Computed values

| formula | space group | system | observed | theory | result |
|---|---|---|---|---|---|
| Ta3Al | Pm-3n | (111) surface | - | r2SCAN+rVV10 | workfunction 4.04 eV |
| Bi3SeBr7 | P3m1 | - | - | r2SCAN+rVV10 | E_f -0.76 eV/atom |
| cubic HfW₂O₈ | - | - | - | r²SCAN | E_f -2.68 eV/atom |
| L21 GdPd₂In | - | - | volume 19.27 Å³/atom (diffraction) | r²SCAN | V/N 19.6 Å^3/atom |
| chalcopyrite ZnSiAs₂ (110) | - | - | - | r²SCAN | surface energy per unit area 0.77 J m-2 |
| Si3 Tb4 Zn1 | Pmm2, No. 25 | - | - | r²SCAN | crystallographic density Dx 7.26 g/cm3; ΔE vs. competing phases 7 meV per atom; DOS(EF) 0.45 per eV per atom |
| AlSbO4 | I41md | - | - | r²SCAN | net magnetization 0.00 Bohr magnetons per atom |
| I1 La4 Si2 | R3̄m, No. 166 | no spin | - | r2SCAN+rVV10 | crystallographic density Dx 5.02 g/cm3; cohesive energy (E_coh) 4.83 eV/atom; DOS(EF) 0.971 per eV per atom |
| Mg2GeO4 | Fd-3m | - | volume 10.01 Å³/atom (diffraction) | r²SCAN | V/N 10.0 Å^3/atom |
| SrAs2 | P21/m | - | - | r2SCANh | E_f -0.91 eV/atom |
| SrAl2Ge2 | P-3m1 | - | - | r²SCAN | V/N 23.1 Å^3/atom |
| Bi1 O6 Sc1 Te1 | P3̄1c, No. 163 | - | - | G0W0 from r2SCAN | bandgap calculated with G0W0 4.09 eV |
| Bi3 F1 O14 Se5 | P2₁, No. 4 | Be replacing Se (Be_Se) | - | the study of a defect (r2SCAN, against HSE06's band edges) | defect formation energy at mid-gap under the most favorable growth conditions 2.28 eV |
| AlB2-type ZrB₂ | - | dilute W solute | - | r²SCAN | W solution energy E_sol -0.28 eV; tungsten solution energy E_sol at saturation 0.82 eV; lattice volume change per dissolved tungsten atom -6.0 Å^3 |
| LiZnAsO4 | R3 | - | - | HSE | theoretical band-gap energy 5.22 eV |
| Bi2SeS2 | R-3m | - | - | rev-vdW-DF2 | crystallographic density Dx 6.85 g/cm3; ΔE vs. competing phases 35 meV per atom |
| S1 Sc2 Sn1 | R3̄m, No. 166 | - | - | r2SCAN+rVV10 | E_f -1.39 eV/atom |
| Ga2 Ge1 Mg1 N4 | I4̄2m, No. 121 | - | - | r²SCAN | crystallographic density Dx 5.27 g/cm3; ΔE vs. competing phases 24 meV per atom; cohesive energy (E_coh) 4.47 eV/atom |
| Cu1 In1 Mg2 Se4 | Cm, No. 8 | - | - | HSE | V/N 25.7 Å^3/atom |
| Ga2 Sr1 (101̄2) | P6/mmm, No. 191 | - | - | r2SCAN+rVV10 | workfunction 3.20 eV |
| Ni3 Ta4 | P6/mmm, No. 191 | - | - | r2SCAN+rVV10 | V/N 14.4 Å^3/atom |
| ordered ZnSe₀.₈S₀.₂ | I4̄, No. 82 | - | ZnSe0.8S0.2 (P63mc): band gap 2.84 eV (nanostructure, UV-vis absorption edge) | r²SCAN | theoretical min. direct gap 2.00 eV |
| Ba1 Ca3 O12 Ti4 | P4/mmm, No. 123 | - | - | r²SCAN | E_f -3.38 eV/atom |
| Mn1 Nb3 Se8 | P6₃/mmc, No. 194 | - | - | r2SCAN+rVV10 | crystallographic density Dx 6.14 g/cm3; cohesive energy (E_coh) 4.66 eV/atom |